First-principles data

rutile-type chromium dioxide | r2SCAN0 | Debye temperature: 853 K
spinel-type potassium zinc cyanide | r2SCAN+D3 | calculated band gap: 6.5 eV
ErBiW2O9 (Pnma) | HSE06+D3 | formation energy: -2.3 eV/atom
rock salt lead(II) telluride (Fm-3m, no. 225) | DFT-LDA | lattice constant a: 6.380 Å; vs expt.: a = 6.462 Å (cubic, 299 K)
ytterbium (Fm-3m, no. 225) | HSE06 hybrid DFT | volume: 44 Å³/atom; vs expt.: Yb (P63/mmc): volume = 41.63 Å³/atom (diffraction)
Y3Ga5O12 garnet | vdW-DF2 | bulk modulus: 141 GPa; vs expt.: bulk modulus = 175 GPa (garnet, single crystal, from measured elastic constants, Brillouin scattering)
chalcopyrite CuGaTe2 (I-42d), on the r2SCAN+rVV10 structure | HISS | calculated least direct gap: 1.77 eV; vs expt.: band gap = 1.23 eV (chalcopyrite)
dichromium nitride (P-31m, no. 162) | revPBE+D3 | calculated band gap: 0.0 eV; vs expt.: band gap = 0 eV (metallic, no gap)
LuNi2B2C (I4/mmm) | HSE06+D3 | lattice constant a: 3.428 Å | lattice constant c: 10.270 Å; vs expt.: a = 3.464, c = 10.631 Å (diffraction)
spinel Mn ferrite (Fd-3m, no. 227) | HSE06 hybrid DFT | bulk modulus: 175 GPa; vs expt.: bulk modulus = 185 GPa (spinel)
B2 ScIr (Pm-3m) | r2SCAN0 | net magnetic moment: 0.0 μB/atom
AgIO3 (Pca21) | B3LYP | formation energy: -0.2 eV/atom; vs expt.: formation enthalpy = -41.7 kcal/mol, or -0.362 eV/atom (298 K)